Crystal & Space group & Theory & Remark & Result & expt. \\
\hline
monoclinic sodium gallium selenide Na3GaSe3 & #14 & HSE06 & - & computed direct gap Eg^dir 3.27 eV & - \\
trigonal Ga2SeS & #164 & HSE06 & - & computed direct gap Eg^dir 2.06 eV & - \\
DyAsTe & Pnma & HSE06 & 4f levels left out & computed direct gap Eg^dir 0.57 eV; computed SOC-corrected band gap 0.49 eV & - \\
monoclinic barium manganese oxide Ba7Mn6O19 & #12 & HSE06 & - & computed direct gap Eg^dir 3.59 eV & - \\
orthorhombic lutetium palladium oxide Lu2PdO4 & #64 & HSE06 & - & computed direct gap Eg^dir 2.11 eV; computed SOC-corrected band gap 2.03 eV & - \\
orthorhombic CoAsS & #31 & r2SCAN+rVV10 & - & computed direct gap Eg^dir 1.06 eV & - \\
khibinskite (K2ZrSi2O7) & - & HSE06 & - & computed direct gap Eg^dir 6.46 eV; computed SOC-corrected band gap 6.46 eV & - \\
thortveitite (Sc2Si2O7) & C2/m & r²SCAN & - & computed direct gap Eg^dir 5.13 eV & - \\
Bi2OSe2 & P4/nmm & HSE06 & - & computed direct gap Eg^dir 1.16 eV; computed SOC-corrected band gap 0.52 eV & - \\
rhombohedral barium mercury oxide BaHgO2 & #166 & HSE06 & - & computed direct gap Eg^dir 4.02 eV & - \\
GaF3 & C2/m & r²SCAN & - & computed direct gap Eg^dir 6.82 eV & GaF3 (rhombohedral, R-3c): band gap = 9.6 eV \\
orthorhombic gadolinium indium oxide GdInO3 & #73 & HSE06 & - & computed direct gap Eg^dir 3.47 eV; computed SOC-corrected band gap 3.45 eV & - \\
chalcopyrite ZnSnAs2 & - & HSE06+D3 & - & computed direct gap Eg^dir 0.91 eV; computed SOC-corrected band gap 0.79 eV; mass per unit volume 5.68 g cm⁻³; decomposition energy (negative if stable) -68 meV/atom & band gap = 0.7 eV (polycrystal, thermal gap from Arrhenius slope of high-temperature conductivity), density = 5.53 g/cm³ (chalcopyrite, pycnometric) \\
CuMg2InSe4 & Cm & HSE06 & - & computed direct gap Eg^dir 1.00 eV; computed SOC-corrected band gap 0.98 eV & - \\
rhombohedral cadmium zinc telluride Cd4ZnTe5 & #160 & HSE06 & - & computed direct gap Eg^dir 1.53 eV; computed SOC-corrected band gap 1.22 eV & Cd0.8Zn0.2Te (alloy, F-43m): optical gap = 1.57 eV (300 K, transmission cut-on energy, optical transmission) \\
trigonal Ge2As2Te5 & #164 & HSE06 & - & computed direct gap Eg^dir 0.59 eV; computed SOC-corrected band gap 0.34 eV & - \\